Computed values

Q: What does MACE-MPA-0 (machine-learned potential) give for LaYCr2O6 (R3) (-1% uniaxial strain along [0001])?
A: The average volume per atom is 12 A^3/atom.

Experiment gives AlSb (F-43m) a volume of 28.86 Å³/atom (diffraction).
Q: What does LDA give for cubic aluminum antimonide?
A: The average volume per atom is 29 A^3/atom.